Computed values

compound & symmetry & system & method & remark & result & observed \\
\hline
NaTi(HF₂)F₄ & P1̄ & - & r2SCAN & - & bulk modulus B_0 14 GPa & - \\
MgNi₅As₄ & C2 & - & r2SCAN+rVV10 & - & magnetization M 0.00 μB/atom & - \\
BaOs₂O₆ & P4/mmm & - & r2SCAN & - & shear modulus 98.4 GPa; elastic modulus 256 GPa & - \\
Mn₂B & Cmcm & - & r2SCAN & - & shear modulus 132 GPa; elastic modulus 295 GPa & - \\
IrO₃ & Fd3̄m & - & HSE06 & - & calculated bandgap 0.00 eV & - \\
half-Heusler ScAgC & - & - & r2SCAN & - & density ρ 6.32 g/cm^3; decomposition energy (negative if stable) 463 meV/atom; crystal binding energy relative to isolated atoms 4.78 eV per atom & - \\
Sn₂OBr₂·H₂O & P4₂ & - & r2SCAN+rVV10 & - & volume per atom 20.3 A^3/atom & - \\
Ca₄O₃ & P4/mmm & - & r2SCAN & - & calculated bandgap 0.27 eV & - \\
CuSnO₃ & Cc & - & r2SCAN+rVV10 & - & volume per atom 11.1 A^3/atom & - \\
ZnAl3O5 & P-1 & - & r2SCAN & - & volume per atom 9.4 A^3/atom & - \\
Mn₂Au₃Si & P2₁ & - & r2SCAN & the magnetic order is undecided & maximum local moment m_max 4.16 Bohr magnetons; μ_0M_s 0.83 T; absolute DOS spin polarization at E_F 16 %; magnetic energy difference ΔE = E_other − E_FM (lowest-energy other order) 3 meV per magnetic atom & - \\
Nb₇C₂ & C2/m & spin-restricted & r2SCAN & - & density ρ 8.03 g/cm^3; crystal binding energy relative to isolated atoms 7.05 eV per atom; density of states at the Fermi level 0.641 per eV per atom & - \\
Cs4CaCr3I12 & Im-3 & - & HSE06 & - & calculated bandgap 1.69 eV & - \\
ordered InTe₀.₅S₂.₅ & P1̄ & - & r2SCAN+rVV10 & - & formation enthalpy -0.46 eV per atom & - \\
Zr₂B₂N & R3̄m & - & r2SCAN & - & shear modulus 199.3 GPa; elastic modulus 472 GPa & - \\
Mn₃CoSb₅ & P6₃/mmc & - & r2SCAN+rVV10 & - & volume per atom 21.3 A^3/atom & - \\
NaPr₂Cl₆ & P4₂/m & - & r2SCAN+U & 4f moments left out & maximum local moment m_max 0.21 Bohr magnetons; μ_0M_s 0.00 T; magnetic energy difference ΔE = E_other − E_FM (lowest-energy other order) -6.8 meV per magnetic atom & - \\
CmSBr & Pmmn & - & r2SCAN+rVV10 & - & maximum local moment m_max 6.68 Bohr magnetons; μ_0M_s 0.00 T; magnetic energy difference ΔE = E_other − E_FM (lowest-energy other order) -15 meV per magnetic atom & - \\
Mn₂FeMoO₆ & P1 & - & r2SCAN+U & - & maximum local moment m_max 4.09 Bohr magnetons; μ_0M_s 0.42 T; magnetic energy difference ΔE = E_other − E_FM (lowest-energy other order) -80 meV per magnetic atom & Mn2FeMoO6 (R3): ordered moment = 4 μB (for Mn, 10 K, powder neutron diffraction) \\
Cr₃As & Pm3̄n & - & r2SCAN & - & volume per atom 13.1 A^3/atom & - \\
Cr₃SnN & P4̄m2 & - & r2SCAN & - & density ρ 6.92 g/cm^3; decomposition energy (negative if stable) 103 meV/atom; crystal binding energy relative to isolated atoms 3.94 eV per atom; density of states at the Fermi level 0.55 per eV per atom & - \\
Zr₅C₄Sb & P6₃/mmc & - & r2SCAN & - & formation enthalpy -0.95 eV per atom & - \\
Ba₅Mn₃Ru₂O₁₅ & R3̄m & - & r2SCAN+U & - & magnetization M 0.00 μB/atom & - \\
MgW₂CoP₄ & P3̄m1 & - & r2SCAN+rVV10 & - & volume per atom 14.5 A^3/atom & - \\